Calculated properties

Calculations on Ca2Mg4AsBi3 in Cm (-1.2% uniaxial strain along [001]) with HSE06@PBE yield a calculated band-gap energy of 1.04 eV. Calculations on YAlN₂ in P3m1, #156 with PBE yield a heat of formation of -1.22 eV/atom. With PBE, we obtain for ordered Mg₀.₅Zn₀.₅S₀.₅Se₀.₅ in P3m1, #156 (+1.5% biaxial strain in the (0001) plane) a hole effective mass m_h* harmonically averaged over directions of 0.513 mₑ, an energy difference ΔE with respect to the unstrained lattice of 2.980 meV per atom and an average of the two in-plane principal stresses (tension taken as positive) of 1.419 GPa. In experiments on BaS2 (C2/c), the band gap is 2.72 eV (nanostructure, diffuse reflectance). Calculations on BaS₂ in Cmmm, #65 with GW (G₀W₀@PBE) yield a calculated band-gap energy of 2.33 eV. Calculations on phenacite-type Ge₃N₄ with PBEsol yield an electron effective mass m* of 0.25 mₑ. Calculations on ScPb₂NbO₆ in Pmm2, #25 with MACE-MPA-0+D3(BJ) (machine-learned potential) yield a lowest zone-center optical phonon frequency (negative if imaginary) of -96.23 cm^-1. Calculations on VPtSSe₃ in P3m1, #156 with SevenNet-0 (machine-learned potential) (remark: doubtful: it includes the strain energy of another functional's geometry) yield a heat of formation of -0.51 eV/atom. With PBE, we obtain for Al4P2AsSb in Amm2 an electron effective mass m* of 0.29 mₑ. With PBEsol, we obtain for a sheet of GeSSe an E_vac − E_F of 5.70 eV. As measured, unstrained Ag5Pb2O6 (P-31m) has a volume of 15.13 Å³/atom (diffraction). With PBE, we obtain for Ag5Pb2O6 in P-31m (-1.2% uniaxial strain along [0001]) a volume of 15.8 Å^3/atom. With PET-OMat-S (machine-learned potential), we obtain for ordered AgMnAs₀.₅Sb₀.₅ in P4mm, #99 (remark: without LO-TO splitting) an ω_max(Γ) of 175 cm^-1. With rSCAN, we obtain for MnTe in Fm3̄m, #225 (remark: not the ground state) a magnetic moment per atom of 2.48 Bohr magnetons per atom. With r2SCAN, we obtain for ordered Ta₀.₅Nb₀.₅O₂ in Cmmm, #65 (at 20 GPa) a longest Nb–X distance (X = first-shell neighbor) of 2.044 Å and a relative change in volume ΔV/V_0 of -6.368 %. With r2SCAN, we obtain for TaNb₂N₃ in Immm, #71 a density of states within about 0.2 eV of the Fermi energy of 0.443 states/eV per atom. In experiments on unstrained MnBi (P63/mmc), the saturation moment per atom is 1.98 μB (0 K). Calculations on MnBi in P6₃/mmc, #194 (+2.4% biaxial strain in the (0001) plane) with AM05 yield a magnetic moment per atom of 1.74 Bohr magnetons per atom. Calculations on IrNi3Si4 in Pm with GFN1-xTB (tight binding) (remark: doubtful: it relaxed to a cell whose proportions differ from the given one's by over 8%) yield a bulk modulus K of 111 GPa. With PBEsol, we obtain for ordered K₀.₄Na₀.₆F in I4/mmm, #139 a calculated min. direct gap of 5.828 eV. Experiment gives Zn2SiO4 (R-3) a volume of 12.42 Å³/atom (diffraction). With PBE, we obtain for Zn₂SiO₄ in I4/mmm, #139 a volume of 9.6 Å^3/atom. Calculations on H-phase Ti₂CS with LDA (remark: doubtful: it includes the strain energy of another functional's geometry) yield a heat of formation of -1.55 eV/atom. With PBE+D3(BJ), we obtain for Bi₃SbTe₆ in R3m, #160 (-2% biaxial strain in the (0001) plane) a volume of 32.5 Å^3/atom. With PET-OMAD-S (machine-learned potential), we obtain for a sheet of Pb2SSe (remark: without LO-TO splitting) an ω_max(Γ) of 237 cm^-1. In the lab, RuO2 (P42/mnm) shows a Debye temperature of 569 K (single crystal, calorimetric, T^3 term of specific heat). With revPBE, we obtain for RuO₂ in Pa3̄, #205 an isotropic Poisson ratio (VRH) of 0.270, a polycrystalline longitudinal sound velocity of 7.879 km s⁻¹, a polycrystalline transverse sound velocity of 4.421 km s⁻¹ and an elastic-constant Debye temperature T_D of 683.5 K. Calculations on Al3AsSb2 in Imm2 with PBEsol yield a volume of 27.0 Å^3/atom. Measurements on Hf (P63/mmc) find a volume of 22.38 Å³/atom (diffraction). Calculations on α-Hf with PBE yield a volume of 22.6 Å^3/atom. Calculations on HfVSiO₆ in P3m1, #156 (at 10 GPa) with LDA yield a density of states within about 0.2 eV of the Fermi energy of 0.545 states/eV per atom, a near-E_F spin polarization of 100 % and a maximum spin magnetic moment on a single atom of 0.989 Bohr magnetons. Calculations on InAl₆ in C2/m, #12 with PBEsol (remark: doubtful: the k-mesh, or the interpolation on it, may be too coarse) yield a density of states within about 0.2 eV of the Fermi energy of 0.397 states/eV per atom. With PBE, we obtain for Mg3ZnF8 in Cmmm an electron effective mass m* of 0.53 mₑ. With PBE+U, we obtain for PbMn3Cr4O12 in Im-3 a maximum spin magnetic moment on a single atom of 3.950 Bohr magnetons. Calculations on cubic PbZrO₃ with GLLB-SC yield an electron effective mass m* of 0.34 mₑ. Experiment gives CsCdBr3 (Pm-3m) a volume of 30.28 Å³/atom (diffraction). With SevenNet-0 (machine-learned potential), we obtain for cubic perovskite CsCdBr₃ in Pm3̄m, #221 a volume of 35.4 Å^3/atom. With PBEsol, we obtain for YScInN₃ in Imm2, #44 (remark: without LO-TO splitting) an ω_max(Γ) of 531 cm^-1. Calculations on zinc blende Si₀.₅Ge₀.₅ with SevenNet-l3i5 (machine-learned potential) yield a volume of 21.9 Å^3/atom.